Calculated properties

When Al3In4NAs6 (space group R3m, rhombohedral) is calculated with GAM, the average volume per atom is 26 Å³ per atom.

When BiSc2SbO6 (space group R3, rhombohedral) is calculated with r2SCAN meta-GGA, the average volume per atom is 15 Å³ per atom.

When CuZr2As2 (space group P63/mmc, hexagonal) is calculated with DFT (PBEsol), the average volume per atom is 17 Å³ per atom.

We ran vdW-DF-cx on NiAs-type ZrTe and found that its average volume per atom is 24 Å³ per atom. Measurements on it find a volume of 22.49 Å³/atom (diffraction).